formula, space group, case, theory, remark, result, experimental value
Cd2 Mg3 S3 Se2, #44, -, PBEsol, -, orientationally averaged effective hole mass (harmonic average) 0.465 mₑ, -
monoclinic HfO2, -, -1.5% biaxial strain in the (001) plane, PBEsol, -, cell volume per atom 11 Å3/atom, unstrained HfO2 (P21/c): volume 11.53 Å³/atom (diffraction)
Cu2ZnSiS2Se2, Fmm2, at 12 GPa, PBEsol, -, cell volume per atom 17 Å3/atom, -
strontium zirconium oxide SrZrO3, #62, -1.2% uniaxial strain along [100], r2SCAN, -, ΔE vs. the undeformed cell 1.356 meV/atom; applied uniaxial stress (σ > 0 for tension) -2.603 GPa, -
InBrF, C2/m, -, rev-vdW-DF2, -, unit cell dimension a 10.29 Å; lattice parameter b 3.872 Å; c-axis lattice parameter 7.730 Å; ρ 4.614 g cm⁻³; mean NN distance 2.333 Å; cell angle beta (conventional cell) 92.96 °, -
nickel copper selenide Ni2CuSe6, #12, -, LDA, doubtful: it includes the strain energy of another functional's geometry, formation energy per atom -0.2 eV/atom, -
Hf3PtS4Te4, P2/m, -, LDA, -, electronic density of states near the Fermi level (within about 0.4 eV) 0.300 states/eV per atom, -
intermetallic HfZr2Ag, #123, +2% biaxial strain in the (110) plane, PET-MAD-S 1.6 (machine-learned potential), -, cell volume per atom 22 Å3/atom, -
C6H6N2O2Te, #2, at 1.5 GPa, HSE06+D3(BJ), -, effective mass of electrons 2.30 mₑ, -
rutile VO2, #136, -, PBEsol+U, -, cell volume per atom 10 Å3/atom, volume 9.77 Å³/atom (diffraction)
intermetallic MgNbFeAl, #216, -, PBEsol, -, effective mass of electrons 0.33 mₑ, -
lithium tin selenide Li2Sn2Se3, #12, -, r2SCAN, -, incompressibility 23 GPa, -
Ba4 I2 Pt1 Te1, #10, -, r2SCAN, -, computed band-gap energy 0.0 eV, -
Al3 B1 P4, #38, -, r2SCAN, -, cell volume per atom 18 Å3/atom, -
Cu2CdHfSe4, Aem2, -, r2SCAN, doubtful, effective mass of electrons 0.91 mₑ, -
tantalum niobium oxide Ta3NbO10, #1, -, r2SCAN, -, cell volume per atom 12 Å3/atom, -
gray As, R-3m, -, MS-B86bl, -, computed band-gap energy 0.0 eV, As (amorphous): band gap 1.18 eV (300 K)
Ge1 Mg1 O6 Te1, #149, on the lattice of CdGeTeO6, PBEsol, -, computed min. direct gap 2.479 eV, -
Mo3Al4, I4/mmm, -, r2SCAN, -, cell volume per atom 15 Å3/atom, -
tantalum iridium phosphide Ta4Ir5P5, #82, at 6 GPa, PBEsol, -, computed band-gap energy 0.8 eV, -
lead niobium oxide PbNb6O16, #38, -, HSE06, -, computed band-gap energy 3.0 eV, -
As2 Ga5 Sb3, #160, -, vdW-DF-cx, -, electronic density of states near the Fermi level (within about 0.2 eV) 0.036 states/eV per atom, -
hafnium tin sulfide HfSn3S8, #156, -, rev-vdW-DF2, -, formation energy per atom -0.8 eV/atom, -
PbGeSi4N8, I-4, -, PET-OMat-S (machine-learned potential), -, incompressibility 203 GPa, -